Simulation summary

Compound & Space group & System & lab value & Functional & Remark & Result \\
\hline
AlMoCo$_6$ & No. 187 & -1.6% (11$\bar{2}$0) biaxial strain & - & SevenNet-l3i5 (machine-learned potential) & - & average volume per atom 11.3 Å³ per atom \\
Ag$_2$Nb$_3$S$_6$Te & No. 38 & +1.5% (001) biaxial strain & - & r²SCAN & - & average volume per atom 20.1 Å³ per atom \\
Sn$_5$Ge$_3$Si$_4$ & No. 156 & -3% uniaxial deformation along [1$\bar{1}$00] & - & HSEsol & doubtful: it includes the strain energy of another functional's geometry & energy difference ΔE with respect to the unstrained lattice 8.418 meV per atom \\
SnReSTe3 & P3m1 & - & - & r2SCAN+rVV10 & - & E$_f$ 0.08 eV/atom \\
Ni$_3$Zn$_3$Ge$_2$ & No. 25 & under +2.25% shear between [001] and [010] & - & r²SCAN & - & density of electronic states g(E) within roughly 0.2 eV on either side of the Fermi level 0.373 states/eV per atom; energy difference ΔE with respect to the unstrained lattice 0.940 meV per atom; shear stress component 1.049 GPa \\
carbon & No. 69 & under +4.5% shear between [010] and [001] & C (Fmmm): highest zone-centre phonon 1584 cm⁻¹ (nanostructure, Raman) & rVV10 & without LO-TO splitting & highest-frequency Γ mode without LO–TO splitting 1543 1/cm \\
PbSe & - & sheet & - & WC & - & calculated bandgap energy 1.87 eV \\
Mg$_3$VO$_4$ & No. 221 & - & - & GGA-PBEsol & - & magnetization M 0.00 μ_B/atom \\
MgZn$_4$Se$_5$ & No. 160 & - & - & PET-OMat-S (machine-learned potential) & - & average volume per atom 24.3 Å³ per atom \\
TiVW$_2$N$_2$ & No. 20 & (001) in-plane biaxial strain of -3%, no out-of-plane cell relaxation & - & PET-OMat-S (machine-learned potential) & - & energy difference ΔE with respect to the unstrained lattice 36.27 meV per atom; average in-plane stress (tensile positive) -18.16 GPa \\
WVSe$_4$ & No. 65 & - & - & GGA-PBE & doubtful & largest local spin magnetic moment μ$_{spin}$ 0.643 μB \\
B3 hafnium mononitride & - & - & HfN (Fm-3m): volume 11.53 Å³/atom (diffraction) & r²SCAN & - & average volume per atom 14.5 Å³ per atom \\
SnZrSSe$_3$ & No. 6 & - & - & r2SCAN+D3(BJ) & doubtful & density of electronic states g(E) within roughly 0.2 eV on either side of the Fermi level 0.073 states/eV per atom \\
2H-silicon carbide & No. 186 & from an initial WZ structure & SiC (3-layer polytype, F-43m): highest zone-centre phonon 795 cm⁻¹ (Raman) & PBE+D3(BJ) & without LO-TO splitting & highest-frequency Γ mode without LO–TO splitting 836 1/cm \\
VCr$_2$Sn & No. 225 & - & - & GGA-PBEsol & doubtful; without LO-TO splitting & highest-frequency Γ mode without LO–TO splitting 264 1/cm \\
magnesium metagermanate & No. 155 & (11$\bar{2}$0) in-plane biaxial strain of +1.6%, no out-of-plane cell relaxation & - & r²SCAN & doubtful & harmonic average of the effective mass of holes over crystal directions 2.498 mₑ \\